Comparing methods with experiment: band gap

### CsLiMoO4 (F-43m)
| source | value | notes |
|---|---|---|
| HSE06 | 5.98 eV | calculated |
| GW (G₀W₀@PBE) | 6.33 eV | calculated |
| PBEsol | 4.44 eV | calculated |
| lab | 4.2 eV | optical gap, single crystal, optical absorption edge |

### Tl2TeI6 (P21/c)
| source | value | notes |
|---|---|---|
| PBEsol | 1.41 eV | calculated |
| PBE | 1.68 eV | calculated |
| HSE06 | 2.06 eV | calculated |
| lab | 1.47 eV | optical gap, optical |

### ZrNi5 (F-43m)
| source | value | notes |
|---|---|---|
| PBE | 0.00 eV | calculated |
| LDA | 0.00 eV | calculated |
| PBEsol | 0.00 eV | calculated |
| lab | 0 eV | AuBe5 type, a metal, no gap |

### 2H-PbI2 (P-3m1)
| source | value | notes |
|---|---|---|
| GW (G₀W₀@PBE) | 3.07 eV | calculated |
| r2SCAN | 2.76 eV | calculated |
| PBE0 | 3.50 eV | calculated |
| lab | 2.3 eV | hexagonal, 300 K, direct |
| lab | 2.32 eV | 298 K, direct |
| lab | 2.55 eV | 2H, single crystal, 4.5 K, extrapolated from n = 2, 3 exciton lines, E perpendicular to c, exciton series limit |
| lab | 2.6 eV | 300 K |

### PtTe (R-3m)
| source | value | notes |
|---|---|---|
| r2SCAN | 0.00 eV | calculated |
| PBE | 0.00 eV | calculated |
| LDA | 0.00 eV | calculated |
| lab | 0 eV | a metal, no gap |

### Tl5Te3 (I4/mcm)
| source | value | notes |
|---|---|---|
| r2SCAN | 0.00 eV | calculated |
| PBE | 0.00 eV | calculated |
| r²SCAN+rVV10 | 0.00 eV | calculated |
| lab | 0 eV | body-centered tetragonal, a metal, no gap |

### A15 V3Pd (Pm-3n)
| source | value | notes |
|---|---|---|
| PBEsol | 0.00 eV | calculated |
| HSE06 | 0.00 eV | calculated |
| r²SCAN+D3(BJ) | 0.00 eV | calculated |
| lab | 0 eV | A15, a metal, no gap |

### SnMo6Se2S6 (R-3)
| source | value | notes |
|---|---|---|
| r2SCAN | 0.00 eV | calculated |
| lab | 0 eV | a metal, no gap |

### Ba5(BO3)3F (Pnma)
| source | value | notes |
|---|---|---|
| LDA | 4.15 eV | calculated |
| PBE | 4.02 eV | calculated |
| r2SCAN | 4.63 eV | calculated |
| lab | 5.42 eV | optical gap, orthorhombic, Sr5(BO3)3F type, single crystal, 80 K, optical absorption |
| lab | 5.3 eV | optical gap, orthorhombic, Sr5(BO3)3F type, single crystal, 300 K, optical absorption |

### C8H6Cl2N2 (Pca21)
| source | value | notes |
|---|---|---|
| LDA | 3.02 eV | calculated |
| MS-PBEl | 3.42 eV | calculated |
| r²SCAN+rVV10 | 3.31 eV | calculated |
| lab | 3.8 eV | optical gap, single crystal, along b, 294 K, polarized transmittance |

### BaMn2Sb2 (I4/mmm)
| source | value | notes |
|---|---|---|
| PBE0 | 1.45 eV | calculated |
| r2SCAN | 0.54 eV | calculated |
| GW (G₀W₀@r²SCAN) | 0.57 eV | calculated |
| lab | 0.41 eV | tetragonal ThCr2Si2-type, four-probe electrical resistivity |

### CaGe3 (I4/mmm)
| source | value | notes |
|---|---|---|
| HSE06 | 0.00 eV | calculated |
| r²SCAN+rVV10 | 0.00 eV | calculated |
| PBEsol | 0.00 eV | calculated |
| lab | 0 eV | a metal, no gap |